Calculated properties

formula	symmetry	system	theory	remark	result	observed
VZn2AcN4	I-42m	-	hybrid DFT (HSE06)	-	calculated direct gap Eg,dir 2.735 eV	-
SnAuIn	F-43m	on the lattice of InNiSn	DFT (r2SCAN)	-	mean nearest-neighbour distance 2.671 Å; average of the 8 shortest interatomic distances from the Au site 2.671 Å	-
rutile-type ZrO2	P42/mnm	at 4 GPa	HSEsol	-	mean atomic volume 12.3 Å³/atom	ZrO2 (P21/c) at ambient pressure: volume 11.70 Å³/atom (diffraction)
NbNiSi2	P4/nmm	-	PBEsol+SOC	-	calculated band gap 0.00 eV	-
Zn2GeSiAs4	I-4	-	DFT (r2SCAN)	-	cell length a 5.640 Å; c-axis lattice parameter 11.06 Å; ρ_calc 5.014 g/cm^3; mean nearest-neighbour distance 2.397 Å	-
Cu2PbSrSb2	P-3m1	-	DFT (r2SCAN)	without LO-TO splitting	highest phonon wavenumber at q = 0 (without LO–TO splitting) 183 cm^-1	-
NiPt3Al8	Pm-3m	-	hybrid DFT (HSE06)	-	ΔEf -0.87 eV atom⁻¹	-
BaInGaTe4	P-42m	-	DFT (r2SCAN)	-	hole effective mass mh* harmonically averaged over directions 0.701 m₀	-
AlYSc2O6	R-3	-	DFT (r2SCAN)	-	elastic tensor component C33 243.6 GPa; elastic tensor component C44 62.06 GPa; Poisson's ratio from the Hill-averaged bulk and shear moduli 0.271; polycrystalline longitudinal sound velocity 8.060 km/s; isotropic aggregate VS 4.518 km/s; Debye temperature from elastic constants 657.8 K	-
InPt2TiSr	I-4m2	-	DFT (r2SCAN)	-	lowest q = 0 optical phonon frequency ν_opt (minus sign if imaginary) 72.44 cm^-1	-
MoWS4	P-6m2	-3% uniaxial strain along [11-20]	HSE06+D3(BJ)	-	calculated direct gap Eg,dir 2.082 eV	unstrained MoWS4 (alloy, P63/mmc): smallest direct gap 1.85 eV (photoluminescence)
NbZrO4F	P2221	-	DFT-PBEsol	-	static dielectric constant κ 27.9	-
CuRuNbTa	P2/m	-	DFT (LDA)	-	density of electronic states g(E) within roughly 0.2 eV on either side of the Fermi level 0.778 states/eV per atom; mean Fermi velocity ⟨vF⟩ 4.751 10⁵ m/s	-
Li3Nb4	P6/mmm	-	MS-PBEl	doubtful	density of electronic states g(E) within roughly 0.2 eV on either side of the Fermi level 1.036 states/eV per atom	-
L21 AlNi2Zr	-	-	DFT (r2SCAN)	-	ρ_calc 6.950 g/cm^3; mean nearest-neighbour distance 2.634 Å; cell length a 6.084 Å; average of the 8 shortest interatomic distances from the Zr site 2.634 Å	a = 6.12 Å
Ni3Co	R-3m	+0.8% biaxial strain in the (0001) plane	DFT-PBEsol	-	lowest q = 0 optical phonon frequency ν_opt (minus sign if imaginary) 112.2 cm^-1	-
TiW2	Cmme	-	HSE03+SOC	-	calculated band gap 0.00 eV	-
SnZr2N	P63/mmc	-	HSE12s	-	mean atomic volume 17.1 Å³/atom	-
AlSi5Mo2Ru4	I4/mmm	-	DFT-PBEsol	-	ΔEf -0.56 eV atom⁻¹	-
ZnIr2V	P4/mmm	-2% biaxial strain in the (001) plane	vdW-DF-C09	-	calculated band gap 0.00 eV	-
Ag4TiTe3S	Cm	-	PET-OMat-S (machine-learned potential)	-	modulus of rigidity (Hill average) 13.12 GPa; VRH-averaged elastic modulus E 34.94 GPa; ω_max(Γ) of the simulation cell 348.1 cm^-1; enthalpy of mixing ΔH_mix from the I-42m end members Ag4TiTe4 and Ag4TiS4 4.471 meV atom⁻¹; Poisson's ratio from the Hill-averaged bulk and shear moduli 0.332; polycrystalline longitudinal sound velocity 2.977 km/s	-
In2V3TaC2	P3m1	-	hybrid DFT (HSE06)	doubtful: it includes the strain energy of another functional's geometry	ΔEf -0.46 eV atom⁻¹	-
ZnCu2SiS3Te	Cm	-	optB86b-vdW	-	calculated band gap 0.80 eV	-
AuTlSe2	C2	-	DFT-PBEsol	-	bulk elastic modulus 20 GPa	-
γ-magnesium dihydride	-	started as Pca21	DFT-PBEsol	-	isotropic aggregate VS 4.684 km/s; Debye temperature from elastic constants 721.5 K	-
AlIn3P3Sb	Pm	-2.4% uniaxial strain along [100]	DFT (LDA)	-	energy relative to the unstrained structure 2.628 meV atom⁻¹; tension-positive uniaxial stress -1.336 GPa	-
Al3Cu2Rh	Cmmm	-	SCAN	doubtful: it includes the strain energy of another functional's geometry	ΔEf -0.68 eV atom⁻¹	-
AlInZnTe4	I-4	-	PET-MAD-S 1.6 (machine-learned potential)	-	lowest q = 0 optical phonon frequency ν_opt (minus sign if imaginary) 59.08 cm^-1	-
D019 Co3Mo	-	-	MACE-MPA-0 (machine-learned potential)	-	lowest q = 0 optical phonon frequency ν_opt (minus sign if imaginary) 131.2 cm^-1	-
AuHf4GeC2	P-6m2	-	DFT-PBEsol	-	mean atomic volume 15.8 Å³/atom	-
GaAlTe5	I-4	-	hybrid DFT (HSE06)	-	mean atomic volume 32.7 Å³/atom	-
AlGaAs2	Pmm2	on the lattice of GaAlP2	MGGAC	-	calculated direct gap Eg,dir 1.925 eV	-